Simulation summary

crystal, space group, system, measured, method, result
BaGa(BO3)F2, "P6_3/m, No. 176", -, -, DD-r2SCANH with spin-orbit coupling, DD-r2SCANH minimum direct gap minus fundamental gap 0.39 eV
CaTe2O5, P21/c, -, -, "a hybrid's calculation of manganese's light (HSE06 ΔSCF on r2SCAN+U's structure, scaled to measurement)", photon energy of Mn(II) emission 2.032 eV
Ca2AlTaO6, P21/c, (11-1) surface, -, r2SCAN, surface energy per unit area 1.48 J/m2
GaAlN2 (gallium aluminum nitride), "P3m1, No. 156", -, -, HSE06+D3, magnetic moment per atom 0.00 μ_B/atom
Ba3(BO3)As, P63/mmc, -, volume 22.50 Å³/atom (diffraction), r2SCAN, volume 23.1 Å3/atom
antiperovskite Ca3SnO, -, -, -, r2SCAN, G 52 GPa; modulus of elasticity 121 GPa
La11Au12ZnBi16 intermetallic, "P1, No. 1", -, -, HSEsol, magnetic moment per atom 0.00 μ_B/atom
Zr2AlN MAX phase (10-11), -, -, -, r2SCAN, surface energy per unit area 1.74 J/m2
BaDy2NiO5, Immm, -, -, r2SCAN+U, enthalpy of formation -3.16 eV atom⁻¹
NiAs-type AlP, P63/mmc, interstitial O, -, r2SCAN, binding energy Eb of one inserted O atom 2.50 eV; lattice volume expansion due to a single oxygen interstitial 11.2 Å³; change in total magnetic moment of the cell on adding one O atom 0.00 μB
Ag2CdSiTe4 (001), "I-42m, No. 121", -, -, r2SCAN, valence band maximum below the vacuum level 5.10 eV
As2Te2S, "R-3m, No. 166", -, -, r2SCAN, enthalpy of formation -0.01 eV atom⁻¹